Computed values

We ran PBEsol0 on TiCdO₂Cl₂ (space group Pmm2, No. 25) and found that its calculated electronic band gap is 4.08 eV. We ran HSE06@PBE on a two-dimensional crystal of SnSSe (ΔL/L0 = +2.25% along the in-plane direction orthogonal to a shortest lattice vector, other dimensions clamped) and found that its calculated electronic band gap is 1.40 eV. We ran LDA on Ni₃CoSi₈ (space group C2/m, No. 12) (-1% [010] uniaxial strain) and found that its calculated electronic band gap is 0.00 eV. When SnSi₂Ge₃ (space group C222, No. 21) (-1% isotropic strain within the (001) plane) is calculated with HSE06@PBE, the calculated electronic band gap is 0.76 eV. When Bi₃Zn₆As (space group R3̄m, No. 166) is calculated with r2SCAN, the calculated electronic band gap is 0.00 eV. We ran HSE03 on a two-dimensional crystal of ordered W₀.₅Mo₀.₅Se₂ (in-plane εxx = εyy = +4%) and found that its calculated electronic band gap is 1.28 eV. When AgRb₅Te₃ (space group P6̄2m, No. 189) is calculated with PBEsol, the calculated electronic band gap is 1.05 eV. We ran HSE06 on bismuth chloride (space group P6₃/m, No. 176) and found that its calculated electronic band gap is 3.80 eV. When VHfN₂ (space group P4/mmm, No. 123) (alternating spin-up and spin-down (110) planes) is calculated with HSE06, the calculated electronic band gap is 0.00 eV. We ran PBE0@PBE on palladium selenate (space group C2/c, No. 15) (sheared by +1.2% between the [100] and [010] axes) and found that its calculated electronic band gap is 3.90 eV. When Ge3Si (space group P3m1) (+2.25% shear strain between [0001] and [11-20]) is calculated with HSE06, the calculated electronic band gap is 0.53 eV. When lithium tetrafluoroaluminate (space group R3̄m, No. 166) (at 2.5 GPa) is calculated with PBE, the calculated electronic band gap is 6.68 eV. When NiPtGeSi (space group Pm, No. 6) (+2% isotropic strain within the (010) plane) is calculated with PBE, the calculated electronic band gap is 0.00 eV. When GaIn₃P₂As₂ (space group Cm, No. 8) (-1% [010] uniaxial strain) is calculated with r2SCAN, the calculated electronic band gap is 0.61 eV. We ran WC on tetragonal WSi2 (space group I4/mmm) (-2.25% uniaxial strain along [100]) and found that its calculated electronic band gap is 0.00 eV. As measured, WSi2 (hexagonal, P6222) has a band gap of 0.4 eV (film, thermal gap from intrinsic region above 800 K, metastable phase, sheet resistivity vs temperature). When V₂BiTaLi₄O₁₂ (space group R3, No. 146) (under biaxial strain of +2.4% in the (0001) plane, other dimensions fixed) is calculated with optB86b-vdW+U, the calculated electronic band gap is 1.45 eV. We ran r2SCAN on In₆PAs₄Sb (space group P3m1, No. 156) (+2.4% [0001] uniaxial strain) and found that its calculated electronic band gap is 0.00 eV. We ran HSE06 on alpha-germanium selenide (-0.75% [001] uniaxial strain) and found that its calculated electronic band gap is 1.42 eV. In the lab, unstrained GeSe (Pnma) shows a band gap of 1.0 eV (single crystal, optical absorption). We ran BLYP on ZnCoO₂ (space group Cm, No. 8) (under biaxial strain of -3% in the (001) plane, other dimensions fixed) and found that its calculated electronic band gap is 0.00 eV. When hcp rhodium metal is calculated with rSCAN, the calculated electronic band gap is 0.00 eV. Measurements on Rh (Fm-3m) find a band gap of 0 eV (a metal, no gap). When a two-dimensional crystal of zirconium nitride chloride (in-plane εxx = εyy = -2.4%) is calculated with HSE06@PBE, the calculated electronic band gap is 3.40 eV. We ran LDA on Ba2CaWO6 (space group Fm-3m) (-1.6% biaxial strain in the (001) plane) and found that its calculated electronic band gap is 2.72 eV. As measured, unstrained Ba2CaWO6 (I4/m) has an optical gap of 3.6 eV (at room temperature, from the onset of optical absorption). We ran HSE06@PBE on ordered MoS₁.₅Se₀.₅ (space group P2₁/m, No. 11) (-2.4% isotropic strain within the (001) plane) and found that its calculated electronic band gap is 1.40 eV. In the lab, MoS1.5Se0.5 (alloy, P63/mmc) shows an optical gap of 1.79 eV (1 layer, photoluminescence). When ordered Cs₀.₅K₀.₅F (space group P4/mmm, No. 123) is calculated with PBE+D3, the calculated electronic band gap is 5.05 eV.